perovskite thallium manganese fluoride, under uniaxial strain of +2.25% in the [001] direction, other dimensions fixed / LDA (remark: doubtful) / CBM effective mass 0.48 m_e
orthorhombic Au2In2SnSb (Pmm2, no. 25) / r²SCAN / atomic volume 24.8 Å^3/atom
MoSeTe, 2D sheet, ε = +3% along the shortest lattice translation, zero transverse strain / HSE06@PBE (remark: doubtful) / ionization energy 4.96 eV
BeZn2 (Amm2), -1% biaxial strain in the (100) plane / MACE-MPA-0 (machine-learned potential) / atomic volume 12.2 Å^3/atom
monoclinic AuCuPd (P2/m, no. 10), +1.2% [100]/[010] shear strain / PBE / total density of states (TDOS) at EF 0.330 states/eV per atom
NbPO5 (Cc), on the lattice of NbSbO5 / PBE / CBM effective mass 0.76 m_e
rhombohedral ordered In0.5Ga0.5N (R-3m, no. 166) / PBEsol / formation enthalpy 0.03 eV per atom
NaI (Fm-3m), -4.5% uniaxial strain along [111] / PBE+D3 / atomic volume 32.4 Å^3/atom; vs measured: unstrained NaI (Fm-3m): volume = 33.90 Å³/atom (diffraction)
hexagonal MoRu2Co (P-6m2, no. 187) / MACE-MPA-0 (machine-learned potential) / B0 286 GPa
monoclinic HfNbO4 (Pc, no. 7) / MACE-MPA-0 (machine-learned potential) / lowest optical-branch frequency at the BZ center (negative for an imaginary mode) 88.10 cm-1
hexagonal HfTaN2 (P-6m2, no. 187), at the lattice parameters of HfMoN2 / r2SCAN+rVV10 / D(E) averaged from about 0.2 eV below to about 0.2 eV above EF 0.432 states/eV per atom / average Fermi velocity 3.791 10⁵ m/s
hexagonal cesium chromium trichloride (P63/mmc, no. 194), ferromagnetically ordered / PBE / atomic volume 29.4 Å^3/atom; vs measured: CsCrCl3 (P63mc): volume = 28.38 Å³/atom (diffraction)
LiCu2Al2 (P4/nmm) / r²SCAN (remark: doubtful) / D(E) averaged from about 0.2 eV below to about 0.2 eV above EF 0.383 states/eV per atom
trigonal Pb3SSeTe (P3m1, no. 156) / PET-OMat-S (machine-learned potential) / B0 43 GPa
filled skutterudite LaFe4Sb12, +1.5% (111) biaxial strain / MACE-MPA-0 (machine-learned potential) / energy difference ΔE with respect to the unstrained lattice 5.161 meV per atom / average in-plane stress (tensile positive) 2.381 GPa
hexagonal ordered Sn0.5Si0.5O2 (P63, no. 173), pressurized to 12 GPa / SCAN / calculated bandgap 3.59 eV
tetragonal HfAg (P4/nmm, no. 129) / r²SCAN / atomic volume 19.2 Å^3/atom
hexagonal Co5Pd3 (P-6m2, no. 187), ε_[0001] = +1%, uniaxial / MACE-MPA-0 (machine-learned potential) / energy difference ΔE with respect to the unstrained lattice 0.994 meV per atom / uniaxial stress (tension positive) 2.470 GPa
tetragonal Mg2Al5 (I4/mmm, no. 139), ε_[110] = +2.4%, uniaxial / PET-OMAD-S (machine-learned potential) / atomic volume 17.8 Å^3/atom
monoclinic copper germanium sulfide / SevenNet-0 (machine-learned potential) / formation enthalpy -0.33 eV per atom; vs measured: formation enthalpy = -226 kJ/mol (298 K, EMF)
monoclinic selenium disulfide (C2, no. 5), -2% (010) biaxial strain / LDA / energy difference ΔE with respect to the unstrained lattice 4.776 meV per atom / average in-plane stress (tensile positive) -1.685 GPa
CdZnO2 (P3m1), +1% biaxial strain in the (0001) plane / PET-OMat-S (machine-learned potential) / energy difference ΔE with respect to the unstrained lattice 1.310 meV per atom / average in-plane stress (tensile positive) 1.403 GPa
tetragonal NaBa4Sb3O (I4/mcm, no. 140) / MACE-MPA-0+D3(BJ) (machine-learned potential) (remark: without LO-TO splitting) / maximum zone-center phonon frequency (no LO-TO splitting) 287 cm-1
hexagonal mercury telluride (P63/mmc, no. 194) / r²SCAN (remark: doubtful) / D(E) averaged from about 0.2 eV below to about 0.2 eV above EF 0.149 states/eV per atom
ordered In0.5Ga0.5Se, 2D sheet / LDA / lowest optical-branch frequency at the BZ center (negative for an imaginary mode) 45.64 cm-1
orthorhombic lead indium niobate (Amm2, no. 38), -2% (100) biaxial strain / PBE / lattice constant a 8.275 Å / b 5.899 Å / c 6.041 Å / calculated density 8.088 g/cm3 / mean NN distance 2.045 Å / minimum distance from O to its nearest neighbors 1.856 Å
L10 NiFe, ε_[001] = +1%, uniaxial / PBEsol / lattice constant a 2.464 Å / c 3.560 Å / calculated density 8.804 g/cm3 / mean NN distance 2.464 Å / minimum distance from Ni to its nearest neighbors 2.464 Å / longest Ni–neighbour distance in the first coordination sphere 2.490 Å; vs measured: unstrained NiFe (tetrataenite, P4/mmm): density = 8.28 g/cm³; unstrained NiFe (tetrataenite, tetraauricupride type, P4/mmm): a = 2.533, c = 3.582 Å (primitive tetragonal cell, Z=1)
trigonal ordered AlAs0.5Sb0.5 (P3m1, no. 156) / PET-MAD-S 1.6+D3(BJ) (machine-learned potential) (remark: without LO-TO splitting) / maximum zone-center phonon frequency (no LO-TO splitting) 357 cm-1
GaAl2B2N5 (R3m), R3m order with 12% unlike pairs / SevenNet-l3i5 (machine-learned potential) / formation enthalpy -0.81 eV per atom
GeSi7 (R3m), -2.25% biaxial strain in the (0001) plane / Tersoff (force field) / energy difference ΔE with respect to the unstrained lattice 13.96 meV per atom / average in-plane stress (tensile positive) -4.998 GPa
AgInAsCl (I212121), -0.5% biaxial strain in the (001) plane / PBEsol / longest Cl–neighbour distance in the first coordination sphere 2.802 Å
monoclinic ordered MoSe1.75Te0.25 (Pm, no. 6), +4.5% (001) biaxial strain / LDA (remark: doubtful: the gap is so narrow that the bands may be inverted) / CBM effective mass 0.66 m_e